| Compound | Symmetry | System | Functional | Remark | Result | lab value |
|---|---|---|---|---|---|---|
| TiN | - | +2% uniaxial strain along [111], other dimensions held | r2SCAN | - | density of states within about 0.2 eV of the Fermi level 0.422 states/eV per atom; mean Fermi velocity 7.065 10⁵ m/s; Drude plasma energy (mean over directions) 7.706 eV; Drude plasma energy (in the basal plane) 7.779 eV; Drude plasma energy (along c) 7.558 eV; resistivity times mean free path, ρλ (mean over directions) 6.084 10⁻¹⁶ Ω m² | unstrained TiN (Fm-3m): plasma energy 7 eV |
| LiIr | P-6m2, no. 187 | - | PBEsol | - | density of states within about 0.2 eV of the Fermi level 0.642 states/eV per atom; shear modulus (Hill average) 67.17 GPa; Young's modulus (Hill average) 176.6 GPa; elastic constant C11 418.7 GPa; elastic constant C12 207.1 GPa; elastic constant C13 26.43 GPa | - |
| hexagonal VB₂ | - | - | r2SCAN | - | density of states within about 0.2 eV of the Fermi level 0.380 states/eV per atom; mean Fermi velocity 5.104 10⁵ m/s; Drude plasma energy (mean over directions) 6.151 eV; Drude plasma energy (in the basal plane) 5.799 eV; Drude plasma energy (along c) 6.801 eV; resistivity times mean free path, ρλ (mean over directions) 7.251 10⁻¹⁶ Ω m² | - |
| NaCl-type TiB | - | - | LDA | - | density of states within about 0.2 eV of the Fermi level 0.586 states/eV per atom; mean Fermi velocity 5.826 10⁵ m/s; shear modulus (Hill average) 86.90 GPa; Young's modulus (Hill average) 227.1 GPa; elastic constant C11 464.8 GPa; elastic constant C12 61.35 GPa | TiB (Pnma): Young's modulus 371 GPa |
| Pd3Sn | Pm-3m | on the lattice of Ni3Sn | LDA | - | density of states within about 0.2 eV of the Fermi level 0.265 states/eV per atom; mean Fermi velocity 3.474 10⁵ m/s | - |
| RuB2 | Fddd | - | WC | doubtful | density of states within about 0.2 eV of the Fermi level 0.059 states/eV per atom | - |
| α-Ti | - | - | PBE | - | density of states within about 0.2 eV of the Fermi level 1.052 states/eV per atom; mean Fermi velocity 2.776 10⁵ m/s; Drude plasma energy (mean over directions) 3.937 eV; Drude plasma energy (in the basal plane) 3.895 eV; Drude plasma energy (along c) 4.019 eV; resistivity times mean free path, ρλ (mean over directions) 11.44 10⁻¹⁶ Ω m² | plasma energy 2.52 eV (Drude fit by eye to infrared optical constants) |
| CuWMoAl | F-43m | - | r2SCAN | - | density of states within about 0.2 eV of the Fermi level 0.488 states/eV per atom; mean Fermi velocity 5.606 10⁵ m/s; shear modulus (Hill average) 52.56 GPa; Young's modulus (Hill average) 145.3 GPa; elastic constant C11 228.7 GPa; elastic constant C12 194.6 GPa | - |
| HfZr₃N₄ | P-6m2, no. 187 | - | PBEsol | - | density of states within about 0.2 eV of the Fermi level 0.292 states/eV per atom; shear modulus (Hill average) 165.2 GPa; Young's modulus (Hill average) 411.2 GPa; elastic constant C11 517.0 GPa; elastic constant C12 147.2 GPa; elastic constant C13 133.7 GPa | - |
| CoRhAl3 | P3m1 | - | PBEsol | - | density of states within about 0.2 eV of the Fermi level 0.691 states/eV per atom; shear modulus (Hill average) 71.99 GPa; Young's modulus (Hill average) 186.7 GPa; elastic constant C11 242.9 GPa; elastic constant C12 109.8 GPa; elastic constant C13 91.86 GPa | - |
| breithauptite (NiSb) | P63/mmc | +1.5% uniaxial strain along [0001] | LDA | - | density of states within about 0.2 eV of the Fermi level 0.456 states/eV per atom; mean Fermi velocity 6.620 10⁵ m/s; energy relative to the unstrained cell 1.515 meV/atom; uniaxial stress, positive in tension 2.320 GPa | - |
| gamma-CuTi-type ZrAg | - | - | rVV10 | - | density of states within about 0.2 eV of the Fermi level 0.585 states/eV per atom; mean Fermi velocity 4.796 10⁵ m/s | - |
| Pd | - | - | LDA | - | density of states within about 0.2 eV of the Fermi level 2.139 states/eV per atom; mean Fermi velocity 2.978 10⁵ m/s; Drude plasma energy (mean over directions) 7.472 eV; resistivity times mean free path, ρλ (mean over directions) 4.055 10⁻¹⁶ Ω m² | plasma energy 6.5 eV (crystalline, Drude range up to 0.16 eV, damping 0.16 eV, optical) |
| Ta₃Ni | Pm-3m, no. 221 | - | LDA | - | density of states within about 0.2 eV of the Fermi level 1.180 states/eV per atom; mean Fermi velocity 3.656 10⁵ m/s | - |
| rock-salt ScS | - | +2% biaxial strain in the (111) plane | RPBE | - | density of states within about 0.2 eV of the Fermi level 0.572 states/eV per atom; mean Fermi velocity 6.694 10⁵ m/s; Drude plasma energy (mean over directions) 6.174 eV; Drude plasma energy (in the basal plane) 6.164 eV; Drude plasma energy (along c) 6.196 eV; resistivity times mean free path, ρλ (mean over directions) 9.179 10⁻¹⁶ Ω m² | - |
| shandite-type Ni3Sn2S2 | R-3m | +1.5% biaxial strain in the (0001) plane | PBEsol | - | density of states within about 0.2 eV of the Fermi level 0.492 states/eV per atom; energy relative to the unstrained cell 2.983 meV/atom; mean in-plane stress, positive in tension 1.978 GPa | - |
| Pd₂In₃ | P-3m1, no. 164 | - | r2SCAN | - | density of states within about 0.2 eV of the Fermi level 0.268 states/eV per atom; Drude plasma energy (mean over directions) 5.791 eV; Drude plasma energy (in the basal plane) 6.201 eV; Drude plasma energy (along c) 4.869 eV; resistivity times mean free path, ρλ (mean over directions) 14.88 10⁻¹⁶ Ω m²; resistivity times mean free path, ρλ (in the basal plane) 13.29 10⁻¹⁶ Ω m² | - |
| SnGe₄C | I-4m2, no. 119 | - | PBEsol | - | density of states within about 0.2 eV of the Fermi level 0.246 states/eV per atom | - |
| B2 CoAl | Pm-3m | -0.8% biaxial strain in the (001) plane | PBE | - | density of states within about 0.2 eV of the Fermi level 0.443 states/eV per atom; mean Fermi velocity 3.111 10⁵ m/s; Drude plasma energy (mean over directions) 3.958 eV; Drude plasma energy (in the basal plane) 3.888 eV; Drude plasma energy (along c) 4.094 eV; resistivity times mean free path, ρλ (mean over directions) 17.30 10⁻¹⁶ Ω m² | - |
| TaTiC₂ | R-3m, no. 166 | - | LDA (VWN) | - | density of states within about 0.2 eV of the Fermi level 0.297 states/eV per atom; mean Fermi velocity 6.676 10⁵ m/s | - |
| WC-type NbN | P-6m2 | at 1.5 GPa | PBE | - | density of states within about 0.2 eV of the Fermi level 0.115 states/eV per atom | - |
| Pt3Zn | Pm-3m | on the lattice of Pt3Sn | PBE | - | density of states within about 0.2 eV of the Fermi level 1.054 states/eV per atom; mean Fermi velocity 3.783 10⁵ m/s | - |
| NbRuRhAl | P4mm | - | PBE | - | density of states within about 0.2 eV of the Fermi level 0.665 states/eV per atom; mean Fermi velocity 4.008 10⁵ m/s | - |
| hcp Ag | P6₃/mmc, no. 194 | - | r2SCAN | - | density of states within about 0.2 eV of the Fermi level 0.276 states/eV per atom; mean Fermi velocity 13.79 10⁵ m/s; Drude plasma energy (mean over directions) 9.224 eV; Drude plasma energy (in the basal plane) 9.220 eV; Drude plasma energy (along c) 9.233 eV; resistivity times mean free path, ρλ (mean over directions) 8.464 10⁻¹⁶ Ω m² | Ag (Fm-3m): plasma energy 9.2 eV (Drude plasma energy), plasma energy 9.01 eV; Ag (phase not stated): plasma energy 9.01 eV (Drude fit to measurements, epsilon infinity taken as 1) |
| rock-salt NbC | - | -0.8% biaxial strain in the (001) plane | PBE+SOC | - | density of states within about 0.2 eV of the Fermi level 0.353 states/eV per atom; mean Fermi velocity 8.215 10⁵ m/s | - |
| fluorite-type PtSn₂ | Fm-3m, no. 225 | +3% uniaxial strain along [111] | PBEsol | - | density of states within about 0.2 eV of the Fermi level 0.356 states/eV per atom; mean Fermi velocity 8.528 10⁵ m/s; Drude plasma energy (mean over directions) 5.872 eV; Drude plasma energy (in the basal plane) 5.838 eV; Drude plasma energy (along c) 5.941 eV; resistivity times mean free path, ρλ (mean over directions) 13.64 10⁻¹⁶ Ω m² | - |
| AuGa₂ | Fm-3m, no. 225 | +1.5% biaxial strain in the (001) plane | LDA (VWN) | - | density of states within about 0.2 eV of the Fermi level 0.318 states/eV per atom; mean Fermi velocity 11.02 10⁵ m/s | - |
| VN | P-6m2, no. 187 | on the lattice of TaN | PBEsol | doubtful | density of states within about 0.2 eV of the Fermi level 0.184 states/eV per atom | - |
| IrRhCu6 | P-6m2 | - | r2SCAN | - | density of states within about 0.2 eV of the Fermi level 0.834 states/eV per atom | - |
| HfRuNiSi2 | I-4m2 | - | PBE | - | density of states within about 0.2 eV of the Fermi level 0.465 states/eV per atom | - |
| RuCoSi₂ | P4/mmm, no. 123 | on the lattice of RuCoAl2 | SCAN | - | density of states within about 0.2 eV of the Fermi level 0.538 states/eV per atom; mean Fermi velocity 3.478 10⁵ m/s | - |
| C54-TiSi₂ | - | -1.5% uniaxial strain along [010] | PBEsol | - | density of states within about 0.2 eV of the Fermi level 0.361 states/eV per atom; Drude plasma energy (mean over directions) 5.192 eV; resistivity times mean free path, ρλ (mean over directions) 11.97 10⁻¹⁶ Ω m²; energy relative to the unstrained cell 3.259 meV/atom; uniaxial stress, positive in tension -5.270 GPa | unstrained TiSi2 (Fddd): plasma energy 4.2 eV (optical) |